Hf<sub>2</sub>TiMnAl<sub>3</sub> [P6mm], -1% uniaxial strain parallel to [11-20]; r²SCAN+rVV10 (remark: doubtful); volume per atom 17 Å^3/atom
Cu<sub>2</sub>ZnSiO<sub>4</sub> [I-4]; SevenNet-l3i5 (machine-learned potential); minimum optical phonon frequency ω<sub>min</sub> at the Γ point (imaginary modes negative) -94.09 1/cm
TaCr<sub>2</sub> [Fd-3m], +2% [111] uniaxial strain, lateral dimensions fixed; hybrid DFT (HSE06); minimum optical phonon frequency ω<sub>min</sub> at the Γ point (imaginary modes negative) 147.2 1/cm
MgZrCuAg [F-43m]; DFT (PBEsol); elastic stiffness c44 60.60 GPa; Poisson's ratio from the Hill-averaged bulk and shear moduli 0.325; isotropic aggregate V<sub>P</sub> 4.853 km s⁻¹; speed of sound (shear waves, polycrystal) 2.470 km s⁻¹; elastic Debye temperature θ<sub>D</sub> 319.4 K
CaZn<sub>4</sub>S<sub>5</sub> [I-4m2]; HISS; calculated energy gap 3.6 eV
TiIr<sub>2</sub>Al [Fm-3m]; PET-OMAD-S (machine-learned potential) (remark: without LO-TO splitting); ω<sub>max</sub>(Γ) 311 1/cm
LaAgCdAs<sub>2</sub> [P3m1]; PET-OMAD-S (machine-learned potential); volume per atom 23 Å^3/atom
YScAu<sub>2</sub>Ga<sub>2</sub> [P-3m1], at the lattice parameters of YScCu<sub>2</sub>Ga<sub>2</sub>; HSE03; average DOS within approximately ±0.2 eV of the Fermi level 0.286 states/eV per atom
CrB-type YGe, -2.4% uniaxial strain parallel to [100]; r²SCAN+SOC (remark: doubtful); ΔE vs. the undeformed cell 4.842 meV per atom
gallium antimonide, biaxial ε<sub>∥</sub> = +1.5%, (110) plane; hybrid DFT (HSE06); calculated energy gap 0.5 eV [lab value: unstrained GaSb (cubic, F-43m): band gap = 0.7 eV (300 K)]
CaNiCuSi<sub>2</sub> [I-4m2]; MACE-MPA-0 (machine-learned potential); bulk modulus 96 GPa
thorium dioxide [Fm-3m], -2.25% uniaxial strain parallel to [111]; DFT (r2SCAN); volume per atom 15 Å^3/atom [lab value: unstrained ThO2 (Fm-3m): volume = 14.57 Å³/atom (diffraction)]
LaAuS<sub>2</sub> [R-3m]; PET-MAD-S 1.6 (machine-learned potential) (remark: without LO-TO splitting); ω<sub>max</sub>(Γ) 392 1/cm
Ba<sub>2</sub>Al<sub>2</sub>Se<sub>5</sub> [P-3m1]; DFT (LDA) (remark: doubtful); hole effective mass (harmonic mean over directions) 0.708 m_e
B3 beryllium sulfide, biaxial ε<sub>∥</sub> = +3%, (001) plane; DFT (LDA); calculated energy gap 2.6 eV [lab value: unstrained BeS (F-43m): band gap = 5.5 eV]
BeCd3Se2Te2 [Pmm2]; HSE12s; minimum optical phonon frequency ω<sub>min</sub> at the Γ point (imaginary modes negative) 33.40 1/cm